crystal & space group & system & theory & remark & result & observed \\
\hline
Pb & I41/amd & - & PW91 & doubtful & mean Fermi velocity 11.09 10⁵ m/s & - \\
rock-salt barium monosulfide & - & - & DFT (PBE) & without LO-TO splitting & highest zone-center phonon 137 cm-1 & highest zone-centre phonon = 150 cm⁻¹ (infrared reflection TO mode) \\
tetragonal GaAl$_2$PN$_4$ & No. 121 & on the lattice of GaAl2BN4 & DFT (PBEsol) & - & density of states within about 0.2 eV of the Fermi level 0.292 states/eV per atom & - \\
face-centered cubic elemental ruthenium & - & - & DFT (PBE) & - & density of states within about 0.4 eV of the Fermi level 1.144 states/eV per atom & - \\
tetragonal TiRhIrAl & No. 99 & on the lattice of TiRhCoAl & DFT (LDA) & - & density of states within about 0.2 eV of the Fermi level 0.788 states/eV per atom; mean Fermi velocity 3.052 10⁵ m/s & - \\
Ti$_2$AlN MAX phase & - & +1% biaxial strain in the (0001) plane, other dimensions held & DFT (PBEsol) & - & density of states within about 0.2 eV of the Fermi level 0.473 states/eV per atom; energy relative to the unstrained cell 3.151 meV/atom; mean in-plane stress, positive in tension 3.856 GPa & - \\
cubic Nb (columbium) & No. 229 & at 6 GPa & PET-OMat-S (machine-learned potential) & - & volume 17.7 Å³/atom & Nb (Im-3m) at ambient pressure: volume = 18.07 Å³/atom (diffraction) \\
NiAs-type PtSn & No. 194 & - & DFT (r2SCAN) & - & calculated band gap 0.00 eV & band gap = 0 eV (B8_1, a metal, no gap) \\
alpha-GeTe & R3m & +0.8% biaxial strain in the (0001) plane & SCAN & doubtful & hole mass (harmonic mean over directions) 0.124 m_e & GeTe (R3m): hole mass = 0.3 m_e (2e+20 carriers per cm³, density-of-states) \\
sphalerite-type cadmium(II) selenide & - & - & PET-OMAD-S (machine-learned potential) & - & shear modulus (Hill average) 14.72 GPa; Young's modulus (Hill average) 40.31 GPa; energy relative to the wurtzite structure -0.38 meV/atom; Poisson's ratio (Hill average) 0.369; longitudinal speed of sound in a polycrystal 3.543 km/s; transverse speed of sound in a polycrystal 1.615 km/s & CdSe (F-43m): Young's modulus = 53 GPa (film, on GaSb (211)B substrate, nanoindentation); CdSe (P63mc): shear modulus = 15.3 GPa, Poisson's ratio = 0.37, longitudinal speed of sound = 3.68 km/s (polycrystal, 295 K, ultrasonic pulse-echo); CdSe (hexagonal, class 6mm, P63mc): transverse speed of sound = 1540 m/s (piezoelectrically stiffened shear mode v4D) \\
BaGaGeH & P3m1 & - & PET-OMAD-S (machine-learned potential) & - & elastic constant C44 36.32 GPa; Poisson's ratio (Hill average) 0.226; longitudinal speed of sound in a polycrystal 3.903 km/s; transverse speed of sound in a polycrystal 2.324 km/s; elastic Debye temperature 279.5 K & - \\
fluorite-type strontium difluoride & - & - & DFT (PBEsol) & - & shear modulus (Hill average) 34.69 GPa; Young's modulus (Hill average) 89.84 GPa; elastic constant C11 125.8 GPa; elastic constant C12 46.58 GPa; elastic constant C44 31.74 GPa & shear modulus = 34.5 GPa, Young's modulus = 90 GPa (cubic, polycrystal, 293 K, isotropic average from single-crystal data), C11 = 125 GPa (single crystal, 298 K, adiabatic), C12 = 43.05 GPa (fluorite, single crystal, 300 K, ultrasonic), C44 = 31.28 GPa (fluorite, single crystal, 300 K, ultrasonic) \\
tetragonal MgZn$_2$O$_3$ & No. 119 & - & DFT (PBE) & - & calculated smallest direct gap 1.502 eV & MgZn2O3 (alloy, P63mc): band gap = 3.99 eV (film, optical transmission) \\
hexagonal HfZr$_2$NbN$_4$ & No. 187 & - & DFT (r2SCAN) & - & lowest optical phonon at the zone centre (negative if imaginary) 102.2 cm⁻¹ & - \\
LaIr2 & Fd-3m & - & DFT (PBEsol) & - & volume 18.6 Å³/atom & volume = 18.92 Å³/atom (diffraction) \\
cubic AuGa$_2$ & No. 225 & - & DFT (PBE) & - & bulk modulus 71 GPa & - \\
rhombohedral MgZnO$_2$ & No. 166 & -0.75% biaxial strain in the (11-20) plane & PET-OMAD-S (machine-learned potential) & - & energy relative to the unstrained cell 1.252 meV/atom; mean in-plane stress, positive in tension -2.765 GPa & - \\
cubic W (wolfram) & No. 229 & - & DFT (PBEsol) & - & bulk modulus 329 GPa & bulk modulus = 300 GPa (single crystal, from single-crystal elastic constants) \\
Rb & Im-3m & - & WC & - & volume 72.3 Å³/atom & volume = 87.10 Å³/atom (5 K, diffraction) \\
Al3PSb2 & I-4m2 & - & DFT (PBEsol) & - & volume 25.9 Å³/atom & - \\
NaHg2 & Fd-3m & on the lattice of NaAg2 & WC & - & density of states within about 0.2 eV of the Fermi level 0.314 states/eV per atom & - \\
bromargyrite (silver monobromide) & - & - & DFT (r2SCAN) & - & lattice constant a 5.784 Å; density 6.446 g/cm³; mean distance to the nearest neighbour 2.892 Å; mean distance from Ag to its 6 nearest neighbours 2.892 Å & a = 5.774 Å (fcc), density = 6.47 g/cm³ (single crystal, 293 K) \\
TaMo & P4/nmm & - & DFT (PBEsol) & - & lattice constant a 3.183 Å; lattice constant c 6.458 Å; density 14.05 g/cm³; mean distance to the nearest neighbour 2.745 Å & - \\
zinc-blende aluminium arsenide & - & at 2 GPa & DFT (r2SCAN) & - & volume 22.4 Å³/atom & AlAs (F-43m) at ambient pressure: volume = 22.67 Å³/atom (diffraction) \\